At the r2SCAN level, La4N2Te3 (C2/c) (on the lattice of La4N2Se3) shows a calculated lowest direct bandgap of 1.363 eV.
According to evGW@r²SCAN, fluorite CdF2 (Fm-3m) (-2.25% uniaxial strain along [111]) has a calculated lowest direct bandgap of 7.636 eV. Experimentally, unstrained CdF2 (Fm-3m) has a smallest direct gap of 8.7 eV.
According to r²SCAN+D3(BJ)-ATM, TlCdInI2Br4 (C2) has a calculated lowest direct bandgap of 2.407 eV.
At the HSE06 level, SrIn2I4 (C2/m) shows a calculated lowest direct bandgap of 2.997 eV.
According to HSE12s, HgInPTe (R3m) (+3% biaxial strain in the (10-10) plane, other dimensions held) (remark: doubtful: the gap is so narrow that the bands may be crossed or inverted) has a calculated lowest direct bandgap of 0.137 eV.
According to DD-RSH-CAM, MgHgS2 (R-3m) has a calculated lowest direct bandgap of 3.447 eV.
At the PBEsol level, InScO3 (P63/mmc) (on the lattice of InGaO3) shows a calculated lowest direct bandgap of 2.931 eV.
At the HISS+SOC level, ordered Sn0.25Ge0.125Si0.625 (P3m1) (-1.6% biaxial strain in the (0001) plane) (remark: doubtful) shows a calculated lowest direct bandgap of 0.599 eV.
At the LDA level, ordered BeZn0.5Hg0.5S2 (P-42m) (-0.5% biaxial strain in the (001) plane) shows a calculated lowest direct bandgap of 1.805 eV.
According to HSE06, PbTi2O5 (C2) has a calculated lowest direct bandgap of 3.942 eV.
According to LDA, h-BN (+3% shear strain between [1-100] and [0001]) has a calculated lowest direct bandgap of 4.353 eV. When BN (hexagonal (layered), P63/mmc) is measured, the smallest direct gap is 6.42 eV (film, 300 K, photocurrent excitation spectroscopy).
According to HSE06, CsBrF6 (R-3m) (+2.25% biaxial strain in the (11-20) plane) has a calculated lowest direct bandgap of 5.335 eV.
At the WC level, Pb3S2Se (I4/mmm) (at 4 GPa) (remark: doubtful: the gap is so narrow that the bands may be crossed or inverted) shows a calculated lowest direct bandgap of 0.036 eV.
According to HSE06, Ag3AuTeSe (R3) (-1.6% biaxial strain in the (0001) plane) has a calculated lowest direct bandgap of 1.335 eV, a strain energy of 3.040 meV per atom and an average in-plane stress (tensile positive) of -1.299 GPa.
According to HSE06, BeO (P42/mnm) (+4.5% uniaxial strain along [100]) has a calculated lowest direct bandgap of 8.935 eV. Experimentally, unstrained BeO (wurtzite, P63mc) has a band gap of 10.6 eV.
According to PBEsol, Ba2CaSeO6 (Fm-3m) has a calculated lowest direct bandgap of 2.362 eV.